Computed values

tetragonal BaTiO₃ in P4mm was studied in PET-OMAD-S (machine-learned potential) (remark: without LO-TO splitting), where its maximum zone-center phonon frequency (no LO-TO splitting) equals 519 cm^-1. When BaTiO3 (P4mm) is measured, the highest zone-centre phonon is 515 cm⁻¹ (single crystal, Raman).